trigonal Re₂MoO₉ (P3̄m1, No. 164) by AM05 => formation energy from the elements -1.76 eV atom⁻¹
magnesium monoxide (MgO) by r2SCAN => mean clamped-ion dielectric constant 2.997; vs experiment: electronic permittivity = 2.94 (rocksalt)
argutite (germanium(IV) oxide) by GW (G0W0 from PBE) => theoretical direct gap E_g,dir 3.055 eV; vs experiment: band gap = 4.68 eV (rutile, 10 K, optical absorption)
tetragonal Pb₂ZrSnO₆ (I4mm, No. 107), (001) biaxial strain, ε_∥ = +1%, ε_⊥ = 0 by MACE-MPA-0 (machine-learned potential) => strain energy E_s 2.670 meV per atom, mean in-plane stress σ_∥ (positive = tensile) 2.843 GPa
monoclinic Ni₃Sn₃Si (Cm, No. 8) by r2SCAN => mean atomic volume 16.4 A^3/atom
monoclinic GeSb₂S₂Te₂ (Cm, No. 8), 1.5 GPa by LDA => mean atomic volume 26.4 A^3/atom
orthorhombic PtAuPd₂Zn₄ (Pmmm, No. 47) by PET-OMat-S (machine-learned potential) => compression modulus 141 GPa
orthorhombic Ti₄GaAl₃ (Pmmm, No. 47), (010) biaxial strain, ε_∥ = +1.5%, ε_⊥ = 0 by MACE-MPA-0 (machine-learned potential) => strain energy E_s 6.432 meV per atom, mean in-plane stress σ_∥ (positive = tensile) 4.153 GPa
trigonal K₃RbCr₂O₈ (P3̄m1, No. 164) by PBE (remark: doubtful) => electron effective mass m* 4.00 m_e
rhombohedral Nb₂CoNiSi₂ (R3̄m, No. 166) by LDA (remark: doubtful: it includes the strain energy of another functional's geometry) => formation energy from the elements -0.20 eV atom⁻¹
Pt8GeSi7 (Pm) by PBE (remark: doubtful: it includes the strain energy of another functional's geometry) => formation energy from the elements -0.62 eV atom⁻¹
HfTeS2, sheet by r2SCAN (remark: doubtful: it includes the strain energy of another functional's geometry) => formation energy from the elements -1.22 eV atom⁻¹
HgGeCl₆, two-dimensional structure by PBEsol => avg. NN distance r_NN 2.356 Å, vertical distance between the top and bottom atoms 2.737 Å, lattice parameter along the a axis 6.423 Å, ⟨d⟩ from the Hg site to its 6 NNs 2.662 Å
rhombohedral calcium titanium trioxide (CaTiO₃) (R3m, No. 160) by HSE06 => theoretical direct gap E_g,dir 4.657 eV; vs experiment: CaTiO3 (orthorhombic perovskite, Pnma): smallest direct gap = 3.5 eV (Gamma-Gamma, approximate)
LiAuPbN2 (P-4m2) by PBEsol => mass density 9.844 g cm⁻³, avg. NN distance r_NN 2.280 Å, lattice parameter along the a axis 3.889 Å, unit-cell edge length c 4.898 Å, ⟨d⟩ from the Au site to its 6 NNs 2.369 Å
rhombohedral KS₃Cl (R3m, No. 160) by MACE-MPA-0 (machine-learned potential) => lowest ω_opt(Γ) (< 0 if imaginary) -34.99 cm^-1
hexagonal Fe₃Pd (P6̄m2, No. 187) by r2SCAN => density of states N(E) averaged over approximately E_F ± 0.2 eV 1.036 states/eV per atom, mean magnitude of the group velocity on the Fermi surface 2.661 10⁵ m/s, degree of spin polarisation around E_F -73.35 %, highest spin moment of any atom 2.990 μB
anatase titanium(IV) oxide (I4₁/amd, No. 141), optimized from the anatase prototype by HSE06 => theoretical energy band gap 3.64 eV; vs experiment: band gap = 3.2 eV (anatase, bulk)
monoclinic InGa₅Al₂P₈ (Cm, No. 8) by PET-MAD-S 1.6 (machine-learned potential) => Voigt–Reuss–Hill shear modulus 46.25 GPa, modulus of elasticity (Hill average) 115.8 GPa
rhombohedral Mn₂Fe₄HgGe (R3̄m, No. 166) by LDA (remark: not the ground state) => magnetic moment 0.52 Bohr magnetons per atom
AlB2-type hafnium diboride, -3% [0001] uniaxial strain by PBEsol => mean atomic volume 9.6 A^3/atom; vs experiment: unstrained HfB2 (P6/mmm): volume = 9.90 Å³/atom (diffraction)
tetragonal KLaZr₂O₆ (I4̄2m, No. 121), (100) biaxial strain, ε = +1.5% by PBEsol => unit-cell edge length c 8.516 Å, mass density 5.451 g cm⁻³, avg. NN distance r_NN 2.203 Å, d_min(O–first shell) 2.089 Å, longest O bond length in the first coordination shell 2.139 Å, (100) out-of-plane strain -1.360 %
RuNiAl2 (P4/mmm), +2% biaxial strain in the (110) plane by PBEsol => (110) out-of-plane strain -1.187 %
Janus SnSSe (P3m1, No. 156) by PBE+D3(BJ) => mass density 5.293 g cm⁻³, avg. NN distance r_NN 2.643 Å, lattice parameter along the a axis 3.753 Å, unit-cell edge length c 5.908 Å, ⟨d⟩ from the Sn site to its 6 NNs 2.657 Å